Calculated properties

| crystal | space group | theory | result | measured |
|---|---|---|---|---|
| Na2Li3AuS3 | Aem2 | r2SCAN meta-GGA | ρ_calc 3.47 g/cm^3; energy above the convex hull of competing phases 58 meV atom⁻¹; cohesive energy per atom 3.31 eV/atom | - |
| Gd2AuGe6 | C2/m | r2SCAN meta-GGA | magnetization M 0.0 μB/atom | - |
| HgV2O6 | I41 | GGA-PBE | magnetization M 0.0 μB/atom | - |
| monoclinic Na₃ZnO(PO₄) | P2₁/c, no. 14 | r2SCAN meta-GGA | magnetization M 0.0 μB/atom | - |
| cubic Th₃Ni₃Sb₄ | I4̄3d, no. 220 | TASK | computed TASK band gap indirectness (E_dir − Eg) 0.12 eV | - |
| orthorhombic Sr₂Mn₂O₅ | Ama2, no. 40 | r²SCAN+U | ρ_calc 5.07 g/cm^3 | - |
| tetragonal Mo₃P | I4̄2m, no. 121 | r2SCAN meta-GGA | Mo d-band centre (occupied states only) -2.96 eV | - |
| orthorhombic LiSrSb | Pnma, no. 62 | HSE06 hybrid DFT | computed minimum vertical gap between the valence and conduction bands 1.21 eV | - |
| hexagonal Cs₂CaYI₆ | P6̄m2, no. 187 | r2SCAN meta-GGA | ρ_calc 4.19 g/cm^3; energy above the convex hull of competing phases 23 meV atom⁻¹; cohesive energy per atom 3.23 eV/atom | - |
| tetragonal MgCoSi | P4₁22, no. 91 | r2SCAN meta-GGA | maximum atomic magnetic moment μ_max 0.98 Bohr magnetons; saturation magnetic polarisation Js 0.27 T; unsigned degree of spin polarisation at EF 35 %; FM stabilisation energy against the most favourable competing order 42 meV per magnetic atom | - |
| hexagonal GdOF | P6₃/m, no. 176 | r2SCAN meta-GGA | volume 17 Å3/atom | - |
| cubic CsGaBr₃ | Fm3̄m, no. 225 | HSE06 hybrid DFT | computed band-gap energy 1.1 eV | - |
| Rb2Te5 | C2/m | r2SCAN meta-GGA | volume 40 Å3/atom | - |
| tetragonal ThBi₂ | P4/nmm, no. 129 | r2SCAN meta-GGA | bulk modulus K 69 GPa | - |
| B-type Tm₂O₃ | - | r2SCAN meta-GGA | volume 13 Å3/atom | Tm2O3 (Ia-3): volume = 14.43 Å³/atom (diffraction) |
| tetragonal SnBr₂F₂ | I4/mmm, no. 139 | r²SCAN+rVV10 | formation energy per atom -1.7 eV/atom | - |
| hexagonal VNi₃Sb₄ | P6₃/mmc, no. 194 | r2SCAN meta-GGA | ρ_calc 8.21 g/cm^3; energy above the convex hull of competing phases 45 meV atom⁻¹; cohesive energy per atom 3.82 eV/atom; density of states at the Fermi level 0.45 per eV per atom | - |
| RhSn | P63/mmc | r2SCAN meta-GGA | formation energy per atom -0.5 eV/atom | - |
| rhombohedral ordered Si₄Sb₀.₅As₀.₅ | R3m, no. 160 | r²SCAN+rVV10 | magnetization M 0.0 μB/atom | - |
| Mn3FeF10 | P-1 | GGA-PBE | ρ_calc 3.56 g/cm^3; energy above the convex hull of competing phases -9 meV atom⁻¹; cohesive energy per atom 4.36 eV/atom | - |
| rhombohedral TlCaI₃ | R3c, no. 161 | GGA-PBE | computed minimum vertical gap between the valence and conduction bands 3.72 eV | - |
| monoclinic Cu₂HgS₂ | C2, no. 5 | r2SCAN meta-GGA | formation energy per atom -0.2 eV/atom | - |
| monoclinic Ni₂GaGe | P2₁, no. 4 | r2SCAN meta-GGA | volume 12 Å3/atom | - |
| rhombohedral Cr₂O₃ | R3̄c, no. 167 | r2SCAN meta-GGA | maximum atomic magnetic moment μ_max 2.35 Bohr magnetons; saturation magnetic polarisation Js 0.00 T; FM stabilisation energy against the most favourable competing order -72 meV per magnetic atom | ordered moment = 2.8 μB (for Cr, 4.2 K) |